Calculated properties

compound  symmetry  case  functional  remark  result  expt.
TiSnS4  P-3m1  (0001) in-plane biaxial strain of +2.25%, no out-of-plane cell relaxation  HSE06+D3(BJ)  -  calculated lowest direct bandgap 1.395 eV  -
Y6Pt3AlGa2  C2  -  HSE06  -  calculated band gap E_g 0.0 eV  -
InAl4P5  I-4m2  -  MACE-MPA-0 (machine-learned potential)  without LO-TO splitting  highest optical phonon frequency at Γ 444 cm⁻¹  -
MgCN2  R-3m  +3% strain along [0001], no Poisson relaxation  PET-MAD-S 1.6 (machine-learned potential)  -  E(ε) − E(0) 10.87 meV per atom; uniaxial stress (+ tensile, − compressive) 10.53 GPa  -
MgMoCu2  P4/mmm  -  LAK  -  mean density of states in a window of roughly ±0.2 eV centred on E_F 0.406 states/eV per atom; average band velocity magnitude at E_F 5.838 10⁵ m/s  -
AgYScAl  F-43m  keeping the MgYScAl lattice  LDA  -  mean density of states in a window of roughly ±0.2 eV centred on E_F 0.948 states/eV per atom; average band velocity magnitude at E_F 2.473 10⁵ m/s  -
Pt6AuSb  Fm-3m  -  LDA  -  mean density of states in a window of roughly ±0.2 eV centred on E_F 0.836 states/eV per atom  -
t-HfO2  -  -  DD-r²SCANH+SOC  -  calculated band gap E_g 7.2 eV  HfO2 (phase not stated): band gap 5.8 eV
Sr3ZnAl3Si2  P-62m  -  PBEsol  -  resistivity ρ at 300 K 69 μΩ-cm  -
SrMg2P2  P-3m1  -  PET-OMat-S+D3(BJ) (machine-learned potential)  -  average volume per atom 22 Å³/atom  -
MgCO3  P321  [0001] axis strained uniaxially by -2%  MS0  -  average volume per atom 9 Å³/atom  unstrained MgCO3 (R-3c): volume 9.31 Å³/atom (297 K, diffraction)
Hf2Al  P-62m  -  HSE06  -  C33 205.5 GPa; C44 99.05 GPa; Poisson's ratio (Voigt–Reuss–Hill average) 0.217; longitudinal sound velocity v_l (polycrystalline) 4.582 km s⁻¹; polycrystalline shear wave velocity 2.753 km s⁻¹; Debye temperature from elastic constants 331.3 K  -
AlAsO4  P2/c  -  LDA  -  average volume per atom 9 Å³/atom  AlAsO4 (P3121): volume 13.66 Å³/atom (diffraction)
InBiO2  P63/mmc  -  SCAN  -  mean density of states in a window of roughly ±0.2 eV centred on E_F 0.127 states/eV per atom  -
high-pressure delta-V2O5  -  under biaxial strain of +1.5% in the (010) plane  r2SCAN  -  ε(0) 109  unstrained V2O5 (Pmmn): static permittivity 13.8
In5N3Sb2  R-3m  -  PBEsol  -  calculated band gap E_g 0.0 eV  -